NiAs-type rhodium monotelluride, (10$\bar{1}$1) surface by r²SCAN+rVV10 -> surface energy σ 0.7 J m-2
Zn$_6$V in No. 225 by r²SCAN+rVV10 -> volume per atom 15 Å^3/atom
TiCd$_7$Hg$_8$O$_{16}$ in No. 12 by HSE06 -> net magnetization 0.0 μ_B/atom
CuRh$_3$Sr$_2$ in No. 166 by r2SCAN -> average formation energy E$_f$ for a vacancy set 1.27 eV
Cu3VTe4 in P-43m by r²SCANh -> E$_{form}$ -0.4 eV atom⁻¹
InHgSbTe in No. 160, (11$\bar{2}$0) surface by r²SCAN+rVV10 -> E$_{vac}$ − E$_{VBM}$ 4.9 eV
InZnAgSe$_3$ in No. 20, (021) surface by r²SCAN+rVV10 (remark: perhaps lowered by a distortion) -> surface energy σ 0.5 J m-2
IrNi$_5$ in No. 12 by r2SCAN -> mass per unit volume 11.90 g cm⁻³, energy relative to the most stable decomposition products 15 meV/atom, E$_{coh}$ per atom 5.06 eV atom⁻¹, Fermi-level density of states 1.11 per eV per atom
Al$_8$ZrC$_7$ in No. 166 by r2SCAN -> volume per atom 12 Å^3/atom
lanthanum magnesium titanate (La$_2$MgTiO$_6$) in No. 14 by HSE06 -> volume per atom 12 Å^3/atom; vs experiment: volume = 12.10 Å³/atom (diffraction)
Pd$_2$Th$_5$ in No. 15, (11$\bar{1}$) surface by r2SCAN -> WF 3.3 eV
SrGa2Ge2O8 in P21/c by HSE06 -> computed min. direct gap 5.16 eV, computed E$_g$^SOC 5.16 eV, mass per unit volume 4.28 g cm⁻³, energy relative to the most stable decomposition products -36 meV/atom
C$_6$H$_{12}$O$_8$·H$_2$O in No. 2 by r²SCAN+rVV10 -> computed E$_g$ 5.9 eV
PaBi$_3$Y$_{12}$O$_{28}$ in No. 12 by r²SCANh -> computed E$_g$ 3.1 eV
AgZn3GaSe5 in P1 by r²SCAN+rVV10 -> E$_{form}$ -0.7 eV atom⁻¹
antiferroelectric PZO, manganese at the zirconium position (Mn$_{Zr}$) by the study of a defect (r²SCAN, along one configuration coordinate) -> full width at half-maximum (FWHM) of the defect-related PL band at 300 K 0.75 eV, Huang–Rhys parameter S of the defect center 18.9